First-principles data

Task: estimate the PBEsol+D3(BJ) result for NaCl-type HgSe.
Answer: density of states within about 0.2 eV of the Fermi energy 0.493 states/eV per atom and mean carrier speed at the Fermi energy 7.343 10⁵ m/s

Task: estimate the r2SCAN meta-GGA result for Fe6PtPdNi2 (No. 99).
Answer: density of states within about 0.2 eV of the Fermi energy 0.627 states/eV per atom, degree of spin polarisation around E_F -56.53 % and maximum local spin moment 3.089 Bohr magnetons

Q: What does r2SCAN+rVV10 give for Rh2Co3PtAl2 (No. 47)?
A: The density of states within about 0.2 eV of the Fermi energy is 0.453 states/eV per atom, the degree of spin polarisation around E_F is -50.71 % and the maximum local spin moment is 1.999 Bohr magnetons.

Task: estimate the GGA-PBEsol result for Pd (No. 229).
Answer: density of states within about 0.2 eV of the Fermi energy 1.239 states/eV per atom and mean carrier speed at the Fermi energy 4.948 10⁵ m/s

Q: What does HSE06 hybrid DFT give for Au8In (No. 139) (remark: doubtful)?
A: The density of states within about 0.2 eV of the Fermi energy is 0.265 states/eV per atom.

Task: estimate the OFR2 result for Zr6GeSb (No. 200).
Answer: density of states within about 0.2 eV of the Fermi energy 1.262 states/eV per atom

Q: What does WC give for MgPd3 (No. 59)?
A: The density of states within about 0.2 eV of the Fermi energy is 0.706 states/eV per atom.

Q: What does r2SCAN+rVV10 give for Sb5Te2 (I4/mmm)?
A: The density of states within about 0.2 eV of the Fermi energy is 0.410 states/eV per atom.

Task: estimate the MS-PBEl result for Mn4Co2GaSi (No. 115) (ε_biax = -1.2% in the (001) plane) (remark: doubtful).
Answer: density of states within about 0.2 eV of the Fermi energy 0.340 states/eV per atom, degree of spin polarisation around E_F 99.95 % and maximum local spin moment 2.882 Bohr magnetons

Task: estimate the r2SCAN meta-GGA result for V3Mn2Al (No. 123).
Answer: density of states within about 0.2 eV of the Fermi energy 0.810 states/eV per atom

Q: What does GGA-PBEsol give for ScCu3O6 (Cmmm) (-1.5% uniaxial strain along [010], other dimensions held)?
A: The density of states within about 0.2 eV of the Fermi energy is 0.671 states/eV per atom, the total energy per atom referenced to zero strain is 2.658 meV atom⁻¹ and the σ (uniaxial, tension positive) is -5.137 GPa.

Task: estimate the r2SCAN meta-GGA result for Ta2Mo5 (No. 12).
Answer: density of states within about 0.2 eV of the Fermi energy 0.477 states/eV per atom, shear modulus (VRH average) 111.7 GPa, Hill-averaged Young's modulus 292.4 GPa, Poisson's ratio from the Hill-averaged bulk and shear moduli 0.308, aggregate compressional wave velocity V_P 5.726 km s⁻¹ and transverse wave speed c_T in a polycrystalline solid 3.013 km s⁻¹

Task: estimate the HSE06 hybrid DFT result for Fe3CoSi4 (No. 146) (ε_biax = +2.4% in the (0001) plane).
Answer: density of states within about 0.2 eV of the Fermi energy 0.180 states/eV per atom, degree of spin polarisation around E_F 46.23 % and maximum local spin moment 1.877 Bohr magnetons

Q: What does TM give for CuO (No. 186)?
A: The density of states within about 0.2 eV of the Fermi energy is 1.195 states/eV per atom.

Task: estimate the GGA-PBEsol result for LaMnP2 (No. 166) (same cell size and shape as LaTiP2).
Answer: density of states within about 0.2 eV of the Fermi energy 0.425 states/eV per atom, mean carrier speed at the Fermi energy 2.302 10⁵ m/s, degree of spin polarisation around E_F -76.41 % and maximum local spin moment 2.389 Bohr magnetons

Task: estimate the WC result for TiW2Ga3 (No. 65).
Answer: density of states within about 0.2 eV of the Fermi energy 0.568 states/eV per atom

Task: estimate the rev-vdW-DF2 result for TaZr2Se4Te2 (No. 156).
Answer: density of states within about 0.2 eV of the Fermi energy 0.593 states/eV per atom

Task: estimate the r2SCAN meta-GGA result for NiS2 (No. 186).
Answer: density of states within about 0.2 eV of the Fermi energy 0.314 states/eV per atom

Q: What does DFT-LDA give for NaAlSi (P4/nmm)?
A: The density of states within about 0.2 eV of the Fermi energy is 0.145 states/eV per atom.

Q: What does HSE06 hybrid DFT give for WAlO4 (Cmmm)?
A: The density of states within about 0.2 eV of the Fermi energy is 0.056 states/eV per atom.

Q: What does SCAN+rVV10 give for WTi2Al3 (No. 38) (+1.2% strain applied along the [001] axis)?
A: The density of states within about 0.2 eV of the Fermi energy is 0.642 states/eV per atom.

Q: What does GGA-PBEsol give for rhombohedral Cr2Se3 (No. 148) (under biaxial strain of -3% in the (0001) plane, other dimensions fixed)?
A: The density of states within about 0.2 eV of the Fermi energy is 0.393 states/eV per atom, the degree of spin polarisation around E_F is 41.16 %, the maximum local spin moment is 2.728 Bohr magnetons, the total energy per atom referenced to zero strain is 19.15 meV atom⁻¹ and the mean biaxial stress (tension positive) is -4.803 GPa.
In experiments on unstrained Cr2Se3 (R-3), the ordered moment is 2.6 μB (for Cr, 6.5 K, quoted from the magnetic structure study of Adachi et al.).

Task: estimate the vdW-DF-cx result for LaCuAuGa2 (I-4m2).
Answer: density of states within about 0.2 eV of the Fermi energy 0.577 states/eV per atom

Task: estimate the HSE06 hybrid DFT result for Pt4Ni (No. 139).
Answer: density of states within about 0.2 eV of the Fermi energy 0.652 states/eV per atom and maximum local spin moment 1.292 Bohr magnetons